Q: What does PBEsol give for Mo₂AsB (space group P6̄m2)?
A: The resistivity times mean free path, ρλ (mean over directions) is 14.52 10⁻¹⁶ Ω m², the resistivity times mean free path, ρλ (in the basal plane) is 16.12 10⁻¹⁶ Ω m², the resistivity times mean free path, ρλ (along c) is 12.10 10⁻¹⁶ Ω m², the Poisson's ratio (Hill average) is 0.259, the longitudinal speed of sound in a polycrystal is 6.988 km/s and the transverse speed of sound in a polycrystal is 3.987 km/s.

Task: estimate the r2SCAN result for fcc gold (at 12 gigapascals).
Answer: calculated band gap 0.00 eV
As measured, Au (Fm-3m) at ambient pressure has a band gap of 0 eV (a metal, no gap).

Q: What does HSE06 give for rock-salt CdS (space group Fm-3m)?
A: The calculated smallest direct gap is 2.824 eV.
As measured, CdS (P63mc) has a band gap of 2.58 eV (at 1.3 K).

Task: estimate the PBEsol result for hafnia (space group I4₁/amd) (in the TiO₂ lattice) (remark: doubtful).
Answer: birefringence (extraordinary less ordinary index) -0.069

Q: What does AM05 give for TaTi₂C₃ (space group P3̄m1)?
A: The volume is 10.3 Å³ per atom.

Task: estimate the HSE06@PBE result for rocksalt barium selenide (space group Fm3̄m) (-1% uniaxial deformation along [110]).
Answer: calculated band gap 2.68 eV
Experimentally, unstrained BaSe (Fm-3m) has a band gap of 3.58 eV.

Q: What does PBEsol give for CdZnSe2 (space group R3m) (on the lattice of MgZnSe2) (remark: without LO-TO splitting)?
A: The highest zone-center phonon is 226 cm⁻¹.

Task: estimate the PET-OMat-S (machine-learned potential) result for TaVWC₂ (space group R3m).
Answer: elastic constant C44 132.4 GPa, Poisson's ratio (Hill average) 0.282, longitudinal speed of sound in a polycrystal 5.990 km/s, transverse speed of sound in a polycrystal 3.302 km/s and elastic Debye temperature 484.0 K

Q: What does PBEsol give for VMoC (space group I4̄m2)?
A: The density of states within about 0.2 eV of the Fermi level is 0.701 states/eV per atom, the shear modulus (Hill average) is 132.3 GPa, the Young's modulus (Hill average) is 333.3 GPa, the elastic constant C11 is 579.5 GPa, the elastic constant C12 is 115.9 GPa and the elastic constant C13 is 135.7 GPa.

Task: estimate the AM05 result for AgCuSn₃ (space group P3m1).
Answer: density of states within about 0.2 eV of the Fermi level 0.406 states/eV per atom

Q: What does PBEsol give for rocksalt lead selenide (-0.5% isotropic strain within the (111) plane)?
A: The energy relative to the unstrained cell is 0.373 meV/atom and the mean in-plane stress, positive in tension is -0.347 GPa.

Task: estimate the revPBE+D3(BJ) result for zinc-blende ZnS (space group F-43m) (at 2.5 GPa).
Answer: calculated smallest direct gap 2.424 eV
When ZnS (cubic, F-43m) at ambient pressure is measured, the band gap is 3.68 eV (298 K).

Task: estimate the vdW-DF-C09 result for rock-salt ScP (space group Fm-3m).
Answer: density of states within about 0.2 eV of the Fermi level 0.131 states/eV per atom

Task: estimate the PBEsol result for hcp zirconium (at 2 gigapascals).
Answer: phonon-limited resistivity at 300 K 49.2 μΩ cm
Measurements on Zr (hcp, P63/mmc) at ambient pressure find a resistivity of 42.1 μΩ cm.

Q: What does PET-OMAD-S (machine-learned potential) give for TiAl₂Ru₃ (space group P4/mmm)?
A: The formation energy is -0.71 eV per atom.

Task: estimate the PBEsol result for HfZrN₂ (space group P6̄m2).
Answer: formation energy -1.87 eV per atom

Q: What does LDA give for Zr₂CN (space group P3̄m1)?
A: The density of states within about 0.2 eV of the Fermi level is 0.330 states/eV per atom and the mean Fermi velocity is 4.963 10⁵ m/s.

Q: What does PBEsol give for zinc oxide (space group F4̄3m) (under biaxial strain of -3% in the (111) plane, other dimensions fixed)?
A: The mean distance to the nearest neighbour is 1.927 Å, the shortest distance from O to its first shell of neighbours is 1.927 Å and the longest distance from O to its first shell of neighbours is 1.933 Å.

Q: What does PBEsol give for ScGaAlN₃ (space group P3m1) (in the ScInAlN₃ lattice) (remark: doubtful)?
A: The elastic constant C44 is -212.5 GPa.

Q: What does PBEsol give for IrPtAl₂ (space group P4/mmm)?
A: The formation energy is -0.94 eV per atom.

Q: What does PBE give for RuMoCSi (space group P3m1)?
A: The calculated band gap is 0.00 eV.

Q: What does r2SCAN give for L12 scandium trialuminide?
A: The density of states within about 0.2 eV of the Fermi level is 0.290 states/eV per atom, the mean Fermi velocity is 8.238 10⁵ m/s, the Drude plasma energy (mean over directions) is 5.913 eV and the resistivity times mean free path, ρλ (mean over directions) is 13.25 10⁻¹⁶ Ω m².

Task: estimate the PBEsol result for CsCl-type MgRh.
Answer: bulk modulus 129 GPa

Task: estimate the PBEsol result for MgZn2S3 (space group I-4m2).
Answer: electron effective mass 0.19 electron masses

Q: What does LAK give for Pb₃NBi (space group Pm3̄m)?
A: The calculated band gap is 0.00 eV.

Q: What does r2SCAN give for γ-TiAl (space group P4/mmm) (at 20 GPa)?
A: The density of states within about 0.2 eV of the Fermi level is 0.736 states/eV per atom, the mean Fermi velocity is 4.363 10⁵ m/s, the Drude plasma energy (mean over directions) is 5.488 eV, the Drude plasma energy (in the basal plane) is 5.667 eV, the Drude plasma energy (along c) is 5.109 eV and the resistivity times mean free path, ρλ (mean over directions) is 8.091 10⁻¹⁶ Ω m².

Task: estimate the PBEsol result for face-centered cubic platinum (at 1.5 gigapascals).
Answer: lattice constant a 3.912 Å, density 21.65 g/cm³, mean distance to the nearest neighbour 2.766 Å, shortest distance from Pt to its first shell of neighbours 2.766 Å, longest distance from Pt to its first shell of neighbours 2.766 Å and change in volume -0.513 %
As measured, Pt (cubic, Fm-3m) at ambient pressure has a = 3.924 Å. As measured, Pt (fc cubic, Fm-3m) at ambient pressure has a density of 21.5 g/cm³ (293 K).

Task: estimate the PET-OMat-S+D3(BJ) (machine-learned potential) result for c-boron nitride.
Answer: volume 5.9 Å³ per atom
Experimentally, BN (F-43m) has a volume of 5.91 Å³/atom (diffraction).

Task: estimate the PBEsol result for PbAg₂S₂ (space group P3̄m1).
Answer: volume 21.3 Å³ per atom

Q: What does PW91 give for LiAlGe (space group P4/nmm)?
A: The volume is 18.5 Å³ per atom.
Experimentally, LiAlGe (F-43m) has a volume of 17.81 Å³/atom (293 K, diffraction).

Task: estimate the PBEsol result for wurtzite zinc selenide (space group P6₃mc) (remark: without LO-TO splitting).
Answer: highest zone-center phonon 214 cm⁻¹
When ZnSe (zinc blende, F-43m) is measured, the highest zone-centre phonon is 205 cm⁻¹ (powder, 300 K, Raman scattering).

Task: estimate the PET-OMat-S (machine-learned potential) result for ScGaN₂ (space group P3m1) (+3% isotropic strain within the (0001) plane).
Answer: energy relative to the unstrained cell 14.91 meV/atom and mean in-plane stress, positive in tension 5.618 GPa